Calculations on HgCd3SeTe3 (space group #160) with HISS yield a calculated band gap of 1.2 eV.

With DD-RSH-CAM, we obtain for Ga4InPAs4 (space group #160) (at p = 2 GPa) a calculated smallest direct gap of 1.070 eV.

Calculations on SnSc2Te4 (space group #65) with r²SCAN yield a density of states within about 0.2 eV of the Fermi level of 0.364 states/eV per atom.

Measurements on Cu2GeTe3 (phase not stated) find a formation enthalpy of -92 kJ/mol (298 K, EMF). Calculations on Cu2GeTe3 (space group #44) with GGA-PBEsol yield an energy of formation of -0.1 eV/atom.

Calculations on Ba3Sb2 (space group #164) (using the Ba3Bi2 cell parameters) with HSE yield a calculated smallest direct gap of 1.233 eV.

With LAK, we obtain for V3PtN (space group Pm-3m) a calculated band gap of 0.0 eV.

Measurements on KNO2 (Cm) find a volume of 18.41 Å³/atom (diffraction). Calculations on KNO2 (space group #5) with r²SCAN yield a volume of 18 Å³/atom.

Calculations on MgCa2Te3 (space group #63) with GGA-PBEsol yield a bulk modulus of 33 GPa.

Calculations on Ag2CuAl3 (space group Cmmm) with HSE12s yield a calculated band gap of 0.0 eV.

With PET-OMat-S (machine-learned potential), we obtain for SnZrAl6 (space group #38) a shear modulus (Hill average) of 30.05 GPa, a Young's modulus (Hill average) of 79.47 GPa, a Poisson's ratio (Hill average) of 0.322, a longitudinal speed of sound in a polycrystal of 5.244 km/s, a transverse speed of sound in a polycrystal of 2.685 km/s and an elastic Debye temperature of 338.5 K.

With HSE, we obtain for PdMoW2 (space group #123) a calculated band gap of 0.0 eV.

Calculations on ZnPb2I6 (space group C2/m) with rVV10 yield a calculated band gap of 1.6 eV.